HSE06@PBE gives a neutral vacant oxygen site (Va_O) (6-fold site) in NaLiAl₂O₄ (C2/m) (32-atom cell) a computed largest spacing between adjacent energy levels near the Fermi level of 4.385 eV and a computed HOMO-LUMO gap of 4.385 eV. MACE-MPA-0 (machine-learned potential) gives N substituting for O (2-fold site) in TiO2 (Pnma) (1 in 16) (remark: doubtful) a substitution energy E_sub of 4.5 eV. PBE+D3(BJ) gives a sheet of In2Te3 (R-3m) (3 layers) a DOS within ~0.2 eV of EF of 0.318 states/eV per atom. HSE06 gives a (1 1 0)-oriented surface of ordered Hf₀.₅Ti₀.₅O₂ (I4₁md) (7.1 Å film) an E_vac − E_CBM of 4.5 eV. r2SCAN gives a freestanding sheet of Mo₂NbReS₈ (remark: doubtful: it includes the strain energy of another functional's geometry) an alloy formation energy referenced to the corresponding MoReS₄ and MoNbS₄ sheets of -128.7 meV atom⁻¹. HSE06 predicts that a (1 1 0)-oriented surface of YScInN₃ (I4mm) (4.7 Å film) has a computed band gap of 1.5 eV. PBE gives the (11-20) surface of δ′-NbN (P63/mmc) (4.4 Å film) (remark: doubtful: it includes the strain energy of another functional's geometry) a surface energy per unit area of 2.6 J m⁻². PBEsol+D3(BJ) predicts that a (1 0 0)-oriented surface of Ga₂AlAs₃ (Imm2) (6.1 Å film) (remark: doubtful: it includes the strain energy of another functional's geometry) has a surface energy per unit area of 1.0 J m⁻². PBEsol predicts that the (110) surface of zinc-blende GaP (F-43m) (7.7 Å film) has a valence band maximum below the vacuum level of 5.4 eV. Experiment gives it an ionisation energy of 6.01 eV ((110) face). PBEsol gives Co₃Ir (Pm3̄m) an isotropic Poisson ratio (VRH) of 0.223, a longitudinal sound speed in the polycrystalline material of 5.614 km s⁻¹, a polycrystalline shear wave velocity of 3.351 km s⁻¹ and a Debye temperature from elastic constants of 494.0 K. LDA gives a freestanding sheet of ordered In₀.₅Ga₀.₅Se (P3m1) (3 layers) (remark: doubtful) an E_vac − E_CBM of 4.6 eV. PBEsol gives a (1 0 0)-oriented surface of ordered Hg₀.₂Mg₀.₈Te (I4̄) (20.4 Å film) a surface energy per unit area of 0.5 J m⁻². rVV10 gives a neutral Ge-on-S antisite (next to 1 Ge and 2 Sn) in SnGe3S2Se2 (Pm) (32-atom cell) an average outward displacement of the defect's nearest neighbors of 0.117 Å and a maximum host-atom displacement of 0.259 Å. r²SCAN+D3(BJ) predicts that a neutral sulfur interstitial (Sᵢ) in ordered MoS₁.₅Te₀.₅ (P3m1) (24-atom cell) has a maximum host-atom displacement of 1.314 Å. r2SCAN gives a neutral Hf-on-Ti antisite in HfZr2TiN4 (P4/mmm) (32-atom cell) an average outward displacement of the defect's nearest neighbors of -0.011 Å and a maximum host-atom displacement of 0.032 Å. r2SCAN gives a (0 0 1)-oriented surface of alpha-lead(II) fluoride (Pnma) (3.8 Å film) a ⟨dNN⟩ of 2.288 Å, a film thickness t from the outermost nuclear positions of 2.053 Å and a minimum nearest-neighbour distance of 2.244 Å.